Calculated properties

[r2SCAN meta-GGA] Ni6Pd2Sn3Sb (Pmm2, No. 25), +0.5% uniaxial strain along [001]: longest distance from Sb to its first shell of neighbours = 2.927 Å, mean transverse strain = -0.171 %
[r2SCAN meta-GGA] lutetium pyrosilicate (Fd-3m, No. 227), on the lattice of Sc2Si2O7: mean electron effective mass = 1.14 electron masses
[SevenNet-l3i5 (machine-learned potential)] Ba2IrNiCd4 (Amm2, No. 38): bulk modulus = 34 GPa
[DFT (PBEsol)] GaB4AsSb4 (Cm, No. 8): volume = 18.7 Å³ per atom
[DFT (PBEsol)] iron platinum (Pm-3m, No. 221) (remark: not the ground state): volume = 13.8 Å³ per atom [experimental value: FePt (P4/mmm): volume = 13.80 Å³/atom (diffraction)]
[DFT (PBEsol)] Mg3Au2Hg2Sb4 (P-3m1, No. 164): calculated band gap = 0.00 eV
[HSE06+D3] Sn3SiS4Se4 (P2/m), -0.75% biaxial strain in the (100) plane: longest distance from S to its first shell of neighbours = 2.559 Å, strain normal to the (100) plane = 0.507 %
[r2SCAN+rVV10] GeClI (Pnma, No. 62), on the lattice of SnClI (remark: doubtful): hole mass (harmonic mean over directions) = 0.940 m_e
[N12] Cs2PoI6 (Fm-3m, No. 225) (remark: without LO-TO splitting): highest zone-center phonon frequency = 134 cm⁻¹
[r2SCAN0] CuAgC8N6 (Cm, No. 8): calculated smallest direct gap = 5.137 eV
[HSE06 hybrid DFT] tin monosulfide (P21/m, No. 11), -1.5% biaxial strain in the (010) plane: volume = 24.3 Å³ per atom [experimental value: unstrained SnS (Pnma): volume = 24.19 Å³/atom (diffraction)]
[r2SCAN meta-GGA] Li2CuSbS4 (Pc, No. 7), +2% biaxial strain in the (001) plane, other dimensions held: onset of strong absorption (10 per μm) = 1.653 eV, reflectance at 589 nm = 20.02 %, refractive index at 589 nm = 2.116, extinction coefficient at 589 nm = 0.934, refractive index at 193 nm = 2.159, extinction coefficient at 193 nm = 1.806